Simulation summary

Boltzmann equation in r2SCAN gives rhombohedral CdAlBiTe in R3m, No. 160 an off-diagonal share of the lattice thermal conductivity at 300 K from r2SCAN Boltzmann transport of 1.00 %, a max/min LTC anisotropy at 300 K (DFT-r2SCAN + BTE) of 1.15, a lowest principal lattice thermal conductivity at 300 K from the phonon Boltzmann equation with r2SCAN force constants of 6.11 W/(m·K), a mode-averaged phonon linewidth normalized by frequency at 300 K with the r2SCAN meta-GGA of 1.1 % and a κl,avg (300 K, phonon BTE, r2SCAN) of 6.73 W/(m·K).

DFT-r2SCAN gives Sc3TaN4 in Pm-3m a bulk elastic modulus of 253 GPa.

r2SCAN+U, with HSE06's ε∞ gives NaCa3MgFeSi4O14 in P1 a static relative permittivity of 10.5.

r2SCAN+rVV10 predicts that ZnSbO2Cl in P21/m has a V/N of 16.1 A^3/atom.

DFT-r2SCAN gives a (121)-oriented surface of orthorhombic ErCd4 in Imma, No. 74 a work function Φ of 3.82 eV.

DFT-r2SCAN gives trigonal TiTa2C3 in P-3m1, No. 164 a V/N of 10.8 A^3/atom.

r2SCAN+U+rVV10 gives MoBr3 in P63/mcm a bulk elastic modulus of 14 GPa.

r2SCAN+DMFT at 600 K with U = 5.7 eV, J = 1.1 eV and a fixed double counting, paramagnetic, from the conductivity under 0.5 eV predicts that C14 NbMn2 (u: 5.7, j: 1.1, double counting: fixed, bands: r2scan, kelvin: 600, wavelength: 5000) has a DMFT plasma frequency from the optical conductivity below 0.5 eV of 4.14 eV.

r2SCANh, of the electrons alone, at long wavelengths gives pseudocubic Si3P4 in P-43m a birefringence Δn of 0.000 and a refraction index of 3.250.

Meep, on r2SCAN predicts that monoclinic Mn3Pt7 in C2/m, No. 12 has an extinction ratio of the wire grid at 193 nm of 15.7 dB and a pass-axis transmittance of the wire grid at 193 nm of 26 %.

DFT-r2SCAN gives a (10-10)-oriented surface of hexagonal BiInO2 in P6_3/mmc, No. 194 a surface formation energy of 0.72 J m-2.

DFT-HSE06 predicts that hexagonal Ba3SrNb2O9 in P6_3/m, No. 176 has a computed Eg^dir of 5.19 eV.

DFT-HSE06 predicts that BiCuMg30O32 in P4/mmm has a magnetic moment per atom of 0.00 μ_B/atom.

DFT-r2SCAN gives hexagonal Ti6AlSi in P-6m2, No. 187 an E_f of -0.38 eV atom⁻¹.

DFT-r2SCAN predicts that tetragonal ScIn3S6 in I4_1/amd, No. 141 has a shear elastic modulus of 23 GPa and an E of 61 GPa.

DFT-r2SCAN gives orthorhombic Ti2TaSn in Cmcm, No. 63 an average interband ε2 from 800 to 2500 nm of 38.3, a mean absorption cross section per unit volume of a small sphere in water at wavelengths from 700 to 1350 nm of 5.0 μm² per μm³ and a mean absorption cross section per unit volume of a small sphere in water at wavelengths from 400 to 700 nm of 13.5 μm² per μm³.

DFT-r2SCAN predicts that tetragonal TiIr3Al2 in P4/mmm, No. 123 has a theoretical density of 13.48 g/cc, an E_compound − E_competing phases of 32 meV/atom, a crystal binding energy relative to isolated atoms of 6.57 eV atom⁻¹ and a total density of states (TDOS) at EF of 0.31 per eV per atom.

r2SCANh gives ferroelectric LiTaO3 in R3c a computed Eg^dir of 5.28 eV, a computed Eg (with SOC) of 5.12 eV, a theoretical density of 7.51 g/cc and an E_compound − E_competing phases of -39 meV/atom. As measured, LiTaO3 (R3c) has a smallest direct gap of 4.9 eV (298 K), a band gap of 4.71 eV (UV absorption edge) and a density of 7.428 g/cm³ (stoichiometric composition).

DFT-r2SCAN predicts that Nb2Se2S in P21/m has a shear elastic modulus of 49 GPa and an E of 121 GPa.

DFT-HSE06 predicts that rhombohedral Tl2Zr(BO3)2 in R-3m, No. 166 has a computed E_gap of 4.78 eV.

DFT-r2SCAN predicts that a (001)-oriented surface of tetragonal Ti2Mo in I4/mmm, No. 139 has a work function Φ of 3.41 eV.

phonons alone in r2SCAN, at 300 K predicts that rock-salt columbium carbide has an electron mean free path λ at 300 K (r2SCAN, with any SOC correction) of 3.2 nm and a phonon-limited electrical resistivity at 300 K (r2SCAN, including any spin-orbit correction) of 23.32 μΩ·cm.

DFT-r2SCAN gives orthorhombic ScTe5 in Cmcm, No. 63 an E of 22 GPa.

r2SCAN+U predicts that rhombohedral Mg2MnWO6 in R3, No. 146 has a bulk elastic modulus of 153 GPa.

DFT-r2SCAN predicts that trigonal MnTi2S6 in P-3m1, No. 164 has a theoretical density of 3.18 g/cc, an E_compound − E_competing phases of 1 meV/atom and a crystal binding energy relative to isolated atoms of 4.63 eV atom⁻¹.

DFT-HSE06 predicts that cristobalite-type boron arsenate (temperature: 300) has a largest principal value of the lattice thermal conductivity tensor at 300 K (HSE06, phonon BTE) of 43.49 W/(m·K), an orientation-averaged phonon thermal conductivity at 300 K excluding phonon-isotope scattering (BTE with the HSE06 hybrid functional) of 40.47 W/(m·K), a HSE06-BTE ratio of four-phonon to total scattering for heat-conducting modes at T = 300 K of 12.7 %, a Λ50 at 300 K (phonon BTE, HSE06) of 74.7 nm, a lattice thermal conductivity κa at 300 K (Boltzmann transport, HSE06 hybrid functional) of 43.49 W/(m·K) and a lattice contribution to the thermal conductivity along b at 300 K (Boltzmann transport, HSE06 hybrid functional) of 43.49 W/(m·K).

DFT-r2SCAN predicts that the (110) surface of NaSr4B3N6 in Im-3m (remark: may be polar) has a surface formation energy of 1.33 J m-2.

DFT-r2SCAN gives Nb2NiSi2 in Immm an upshift of the highest-wavenumber Raman line at 1% compressive linear strain of 26.5 cm-1.

DFT-r2SCAN predicts that tetragonal Ti4AgIn in P4/mmm, No. 123 has a V/N of 17.9 A^3/atom.

DFT-r2SCAN gives zircon-type ScAsO4 in I41/amd a (∂Eg/∂T)_V at T ≈ 300 K (fixed cell, r²SCAN phonons) of -0.866 meV/K.

HSE06+D3 predicts that ilmenite-type lithium metaarsenate has a magnetic moment per atom of 0.00 μ_B/atom.

DFT-r2SCAN predicts that tetragonal Zn2GeSe4 in I-4, No. 82 has a maximum electromechanical coupling coefficient k_t² of 0.112 %, a maximum longitudinal piezoelectric strain coefficient of 1.4 pC/N, a maximum longitudinal piezoelectric stress coefficient of 0.10 C/m2, a maximum e31,f of 0.09 C/m2, a piezoelectric voltage coefficient g33 along the direction of its maximum of 15.5 mV m/N and a maximum piezoelectric energy-harvesting FOM (e31,f)²/(ε_0ε_r) of 0.1 GPa.